ordered In0.5Ga0.5P in P3m1, trigonal | PBE | volume: 24 Å³ per atom
ordered Sn0.8Ge0.2SSe in P3m1, trigonal, under biaxial strain of -1.5% in the (0001) plane | PET-OMat-S+D3(BJ) (machine-learned potential) | energy relative to the unstrained cell: 4.472 meV/atom | mean in-plane stress, positive in tension: -2.019 GPa
BaAl2ZrO6 in R32, rhombohedral | PBE | volume: 11 Å³ per atom
Mn2CoWO6 in R3, rhombohedral | PBE+U | energy of formation: -2.0 eV per atom
ordered IrNiSi0.5Ge1.5 in Pm, monoclinic, under biaxial strain of +3% in the (001) plane | PET-OMAD-S (machine-learned potential) | volume: 14 Å³ per atom
Pt2SSe3 in P-1 | PW91 (remark: doubtful: it includes the strain energy of another functional's geometry) | energy relative to the Pm order: -1.284 meV/atom
VH2 (vanadium dihydride) in Fm-3m, cubic, with the lattice vectors of TiH2 | PBE (remark: without LO-TO splitting) | top optical phonon: 1147 cm⁻¹
Cs2PtC2 in P-3m1, +4.5% uniaxial strain along [0001] | PBE | volume: 31 Å³ per atom [lab value: unstrained Cs2PtC2 (P-3m1): volume 28.71 Å³/atom (diffraction)]
ZnAl2S2Se2 in Cmm2 | SevenNet-0+D3(BJ) (machine-learned potential) | bulk modulus: 50 GPa
ordered Mg0.5Zn0.5Rh2O4 in F-43m, cubic | PBE | lattice constant a: 8.620 Å | density: 6.525 g/cm³ | mean distance to the nearest neighbour: 2.038 Å
Mo2Ni3P in P63/mmc, hexagonal, under biaxial strain of -0.75% in the (10-10) plane | SevenNet-l3i5 (machine-learned potential) | volume: 12 Å³ per atom
MnCr4O7 in Cc, monoclinic | PBE+U | net moment: 0.0 μB per atom